## B2 NiGa
revPBE+D3 results
volume: 12 Å³/atom
measured: volume = 12.09 Å³/atom (diffraction)

## spinel manganous ferrite (space group Fd-3m)
r²SCAN+D4 results
energy of formation: -1.8 eV/atom
measured: formation enthalpy = -1226 kJ/mol (cubic, 298 K)

## Rh (space group Fm-3m)
r²SCAN results
cohesive energy: 5.44 eV per atom
measured: cohesive energy = 554 kJ/mol, or 5.74 eV per atom (0 K)

## γ′-trinickel aluminide
r²SCAN results
net moment: 0.2 μB/atom
measured: saturation moment per atom = 0.0575 μB (L12)

## nitrate of potash phase II
PBE results
static permittivity: 5
measured: static permittivity = 4.37 (powder, 293 K, radio-frequency dielectric measurement)

## zinc-blende boron monophosphide (space group F-43m)
r²SCANh results
volume: 12 Å³/atom
measured: volume = 11.68 Å³/atom (diffraction)

## hexagonal Lu5Sn3 (space group P6_3/mcm)
optB86b-vdW results
volume: 26 Å³/atom

## Sr-åkermanite (distrontium magnesium disilicate) (space group P-42_1m)
r²SCAN results
volume: 14 Å³/atom
measured: volume = 13.81 Å³/atom (293 K, diffraction)

## Nd2Zr2O7 (space group Fd-3m)
HSEsol results
energy of formation: -3.7 eV/atom
measured: formation enthalpy = -967.24 kcal/mol (298 K)

## calcite-type VBO3 (space group R-3c)
revPBE results
spin moment of V: 1.61 μB

## bismuthinite (bismuth sulphide) (space group Pnma)
r²SCAN results
static permittivity: 64
measured: static permittivity = 100 (single crystal)

## tetragonal uranium disilicide
HSE06, corrected for spin-orbit coupling results
energy of formation: -0.6 eV/atom
measured: formation enthalpy = -131 kJ/mol (direct-reaction calorimetry)

## tetragonal Na2Ti2Sb2O (space group I4/mmm)
BLYP results
longitudinal speed of sound: 4.25 km/s
transverse speed of sound: 2.38 km/s
Debye temperature: 280 K
measured: Debye temperature = 209 K (calorimetric, low-temperature heat capacity fit)

## spinel cadmium dichromium tetraoxide (space group Fd-3m)
vdW-DF2 results
remark: without LO-TO splitting
top optical phonon: 628 cm-1
measured: highest zone-centre phonon = 647 cm⁻¹ (cubic spinel, single crystal, 290 K, Raman scattering)

## orthorhombic Eu3In2P4 (space group Pnnm), at the r2SCAN+rVV10 geometry
LAK results
theoretical band gap: 0.0 eV
measured: band gap = 0.45 eV (orthorhombic, 298 K)

## A15 trimolybdenum silicide
PBE0 results
elastic constant C33: 534 GPa
elastic constant C44: 132 GPa
elastic constant C66: 132 GPa
measured: C44 = 130 GPa (single crystal, nanoindentation)